RuCo3Si4 (R3) / TPSS (remark: doubtful: it includes the strain energy of another functional's geometry) / heat of formation -0.64 eV atom⁻¹
In3PAs2 (I-4m2) / r2SCAN+rVV10 / calculated bandgap 0.41 eV [experiment: In3PAs2 (alloy, F-43m): band gap 0.7 eV (0 K, transmission edge and photoluminescence)]
L12 MnPt3 (Pm-3m) / rev-vdW-DF2 / magnetic moment per atom 1.05 Bohr magnetons per atom [experiment: saturation moment per atom 1.01 μB (Cu3Au type, 0 K, ordered state)]
PbSrTi2O6 (P4mm) / DFT-PBEsol (remark: doubtful) / electron effective mass m* 0.63 m_0
LiDyPd4 (F-43m), -2.25% biaxial strain in the (001) plane / DFT-PBEsol / atomic volume 16.8 Å^3/atom
Hf4CN2 (I-4m2), -2.25% uniaxial strain along [110] / DFT-PBE / unit cell dimension a 4.541 Å / lattice parameter c 9.243 Å / mass per unit volume 13.15 g/cm³ / nearest-neighbor distance averaged over all atoms 2.242 Å / min. C–1NN distance 2.273 Å / largest C–ligand distance in the first coordination shell 2.305 Å
Co2CuAl (P-6m2) / EAM (force field) / atomic volume 12.4 Å^3/atom
Ti2CuAl (Cmmm) / DFT-PBEsol / N(E) within ~0.2 eV of EF 1.043 states/eV per atom / average band velocity magnitude at EF 3.021 10⁵ m/s
PtCoNi2Si4 (Pm), +0.8% uniaxial strain along [010] / DFT-PBEsol / unit cell dimension a 5.183 Å / unit cell dimension b 3.385 Å / lattice parameter c 5.702 Å / mass per unit volume 8.030 g/cm³ / nearest-neighbor distance averaged over all atoms 2.289 Å / min. Si–1NN distance 2.225 Å
GeNbAsO6 (P312) / HSE06@PBE / calculated bandgap 2.16 eV
ordered Al2Se1.5Te1.5 (P2/m), +0.5% biaxial strain in the (001) plane / PBE+D3(BJ) / N(E) within ~0.2 eV of EF 0.188 states/eV per atom / strain energy 0.439 meV atom⁻¹ / average in-plane stress (tensile positive) 0.648 GPa
ordered Ge0.5Si0.5O2 (C2221), +3% biaxial strain in the (001) plane, other dimensions held / MACE-MPA-0 (machine-learned potential) / strain energy 5.155 meV atom⁻¹ / average in-plane stress (tensile positive) 1.738 GPa
GeBiSbSe4 (R3m) / PET-OMat-S (machine-learned potential) (remark: doubtful: it includes the strain energy of another functional's geometry) / heat of formation -0.03 eV atom⁻¹
PbHgBr4, sheet / rSCAN (remark: doubtful: it includes the strain energy of another functional's geometry) / heat of formation -0.91 eV atom⁻¹
PtSi2C2Sn (Imm2) / DFT-PBEsol (remark: doubtful: it includes the strain energy of another functional's geometry) / heat of formation -0.04 eV atom⁻¹
ordered Hf0.4Zr0.6O2 (R-3m) / SevenNet-0+D3(BJ) (machine-learned potential) / lowest optical-branch frequency at the BZ center (negative for an imaginary mode) 72.97 1/cm